Calculated properties

Task: estimate the GGA-PBE result for Fe7Ni (space group C2/m) (-0.8% uniaxial strain along [100]).
Answer: net spin moment 2.22 μB/atom

Task: estimate the GGA-PBEsol result for cubic europium titanium oxide (-2.4% isotropic strain within the (110) plane).
Answer: net spin moment 1.36 μB/atom
Experiment gives unstrained EuTiO3 (perovskite, slightly tetragonal at low temperature, I4/mcm) a saturation moment per atom of 1.346 μB (powder, SQUID magnetometry).